Simulation summary

We ran PET-OMat-S (machine-learned potential) on MoFeRhNi [I-4m2] and found that its Voigt–Reuss–Hill shear modulus is 96.71 GPa, its Young's modulus (Voigt–Reuss–Hill average) is 250.9 GPa, its second-order elastic constant C11 is 258.7 GPa, its second-order elastic constant C12 is 164.4 GPa, its second-order elastic constant C13 is 170.1 GPa and its second-order elastic constant C33 is 348.3 GPa. When a sheet of HfSn2S4Se2 [C2/m] (2 layers) is calculated with rVV10, the electron band mass is 0.68 m₀. When Cd substituting for Ca in alpha-ThSi2-type calcium disilicide (on 1 of 18 sublattice sites) is calculated with HSE (remark: doubtful: it includes the strain energy of another functional's geometry), the substitutional energy is 3.01 eV. When a neutral Si vacancy defect (3-fold site) in C5 Ge1 Si6 [C222, No. 21] (48-atom supercell, referenced to the pure elements) is calculated with r²SCAN, the energy of formation is 1.38 eV. We ran GGA-PBEsol on Cl substituting for Se (site 3 of 3) in ordered Mg₀.₂₅Cd₀.₇₅Se₀.₇₅Te₀.₂₅ [P3m1, No. 156] (on 1 of 12 sublattice sites) and found that its substitutional energy is 0.47 eV. When Ir1 Ti1 V2(110) [F4̄3m, No. 216] (slab thickness = 8.5 Å) is calculated with HSE, the calculated Eg is 0.00 eV. When a neutral La vacancy defect (site 1 of 7) in La13 Zn2 [P1̄, No. 2] (in the lanthanum-rich limit, using a cell of 30 atoms) is calculated with r²SCAN, the energy of formation is 1.31 eV. When stibnite antimony sulfide [Pnma, No. 62] is calculated with HSE06+D3, the cell length a is 11.54 Å, the b lattice parameter is 3.811 Å and the c is 11.23 Å. When it is measured, a = 11.282, b = 3.83, c = 11.225 Å (diffraction, on the paper's own axes).